Simulation summary

BaO2 [Cmcm] / DFT-PBEsol / computed smallest direct gap: 2.711 eV
NbMoPt2 [Pm], (001)-plane biaxial strain: +2%, cell clamped out of plane / DFT-r2SCAN / mean distance to the nearest neighbour: 2.784 Å / shortest distance from Nb to its first shell of neighbours: 2.721 Å / longest distance from Nb to its first shell of neighbours: 2.965 Å
omeiite (OsAs2) [Pnnm], (010) biaxial strain, ε = +0.5% / MACE-MPA-0 (machine-learned potential) (remark: without LO-TO splitting) / top optical phonon: 294 cm-1
MgZnO2 [P3m1], +0.8% [0001] uniaxial strain / GW (G0W0@PBE) / computed band gap: 3.4 eV; vs expt.: MgZnO2 (alloy, P63mc): band gap 4.5 eV (film)